Calculated properties

According to MACE-MPA-0 (machine-learned potential), Ni2AuSb (space group Fm-3m) has a Hill-averaged shear modulus G_H of 8.58 GPa, an isotropic Young's modulus in the Voigt–Reuss–Hill (VRH) scheme of 25.21 GPa, a C11 of 142.4 GPa, a C12 of 134.9 GPa, a C44 of 14.80 GPa and a Hill-averaged Poisson ratio of 0.469.
In experiments on ZnO (P63mc), the shear modulus is 47 GPa and the Debye temperature is 414 K (calorimetric, T→0 limit from published cryogenic heat capacities). In experiments on ZnO (wurtzite, P63mc), the Young's modulus is 124 GPa (Voigt average from measured single-crystal stiffnesses) and the transverse speed of sound is 2.857 km/s (single crystal, 298 K, Hill average from single-crystal constants, ultrasonic pulse). In experiments on ZnO (zincite, P63mc), the Poisson's ratio is 0.357 and the longitudinal speed of sound is 6.4 km/s. According to DFT (PBE), rock-salt ZnO (space group Fm-3m) has a Hill-averaged shear modulus G_H of 61.80 GPa, an isotropic Young's modulus in the Voigt–Reuss–Hill (VRH) scheme of 164.9 GPa, a Hill-averaged Poisson ratio of 0.334, a polycrystalline longitudinal elastic wave velocity v_l of 6.121 km s⁻¹, a v_t (polycrystal) of 3.055 km s⁻¹ and an elastic Debye temperature θ_D of 470.5 K.
At the PET-MAD-S 1.6 (machine-learned potential) level, Ag3Cu3Sn2 (space group Pmm2) shows a Hill-averaged shear modulus G_H of 27.36 GPa and an isotropic Young's modulus in the Voigt–Reuss–Hill (VRH) scheme of 74.95 GPa.
In the lab, CsPbBr3 (Pm-3m) shows a C44 of 2.45 GPa (at 420 K, by inelastic neutron scattering, on a single crystal). In the lab, CsPbBr3 (Pnma) shows a Young's modulus of 15.8 GPa. According to vdW-DF2, alpha-CsPbBr3 has a Hill-averaged shear modulus G_H of 8.39 GPa, an isotropic Young's modulus in the Voigt–Reuss–Hill (VRH) scheme of 22.20 GPa, a C11 of 48.02 GPa, a C12 of 7.45 GPa and a C44 of 4.19 GPa.
According to MACE-MPA-0 (machine-learned potential), Hf4Zr2CS5 (space group Cm) (remark: doubtful: this method may have relaxed the cell to another structure than the given one) has a Hill-averaged shear modulus G_H of 58.50 GPa and an isotropic Young's modulus in the Voigt–Reuss–Hill (VRH) scheme of 150.2 GPa.
According to DFT (LDA), InBNP (space group R3m) has a Hill-averaged shear modulus G_H of 78.94 GPa, an isotropic Young's modulus in the Voigt–Reuss–Hill (VRH) scheme of 199.2 GPa, a C11 of 255.7 GPa, a C12 of 72.24 GPa and a C13 of 64.72 GPa.
According to PET-OMat-S (machine-learned potential), InYAl2N4 (space group P-42m) has a Hill-averaged shear modulus G_H of 58.55 GPa, an isotropic Young's modulus in the Voigt–Reuss–Hill (VRH) scheme of 154.8 GPa, a C11 of 200.9 GPa, a C12 of 109.3 GPa, a C13 of 119.6 GPa and a C33 of 203.9 GPa.
Experiment gives GaP (F-43m) a shear modulus of 56 GPa (polycrystal, 298 K), a Young's modulus of 139 GPa (polycrystal, 298 K), a C11 of 141.2 GPa (single crystal, 300 K), a C12 of 62.4 GPa, a C44 of 70.47 GPa (zincblende, single crystal, 300 K, n-type, 1-8e16 cm-3) and a Poisson's ratio of 0.244 (isotropic average of measured elastic constants). At the GFN1-xTB (tight binding) level, GaP shows a Hill-averaged shear modulus G_H of 39.46 GPa, an isotropic Young's modulus in the Voigt–Reuss–Hill (VRH) scheme of 99.35 GPa, a C11 of 105.6 GPa, a C12 of 50.26 GPa, a C44 of 50.07 GPa and a Hill-averaged Poisson ratio of 0.259.
According to PET-MAD-S 1.6 (machine-learned potential), Mg10Al3Cd (space group Cm) has a Hill-averaged shear modulus G_H of 23.04 GPa, an isotropic Young's modulus in the Voigt–Reuss–Hill (VRH) scheme of 59.07 GPa, a Hill-averaged Poisson ratio of 0.282, a polycrystalline longitudinal elastic wave velocity v_l of 5.596 km s⁻¹, a v_t (polycrystal) of 3.083 km s⁻¹ and an elastic Debye temperature θ_D of 368.7 K.
According to DFT (PBE), CaGe2 (space group P-3m1) (remark: doubtful) has a Hill-averaged shear modulus G_H of 22.84 GPa, an isotropic Young's modulus in the Voigt–Reuss–Hill (VRH) scheme of 59.47 GPa, a Hill-averaged Poisson ratio of 0.302, a polycrystalline longitudinal elastic wave velocity v_l of 4.302 km s⁻¹, a v_t (polycrystal) of 2.292 km s⁻¹ and an elastic Debye temperature θ_D of 265.8 K.
At the AM05 level, CsBaI3 (space group Pm-3m) shows a Hill-averaged shear modulus G_H of 5.04 GPa, an isotropic Young's modulus in the Voigt–Reuss–Hill (VRH) scheme of 13.66 GPa, a C11 of 38.96 GPa, a C12 of 3.93 GPa and a C44 of 1.41 GPa.
Measurements on CoSi (P213) find a C11 of 354.3 GPa (single crystal, 6.5 K, sound velocities), a C12 of 131.3 GPa (single crystal, 300 K) and a C44 of 115.9 GPa (single crystal, 300 K). According to DFT (PBEsol), B20 CoSi has a Hill-averaged shear modulus G_H of 128.5 GPa, an isotropic Young's modulus in the Voigt–Reuss–Hill (VRH) scheme of 327.5 GPa, a C11 of 408.2 GPa, a C12 of 159.1 GPa and a C44 of 131.2 GPa.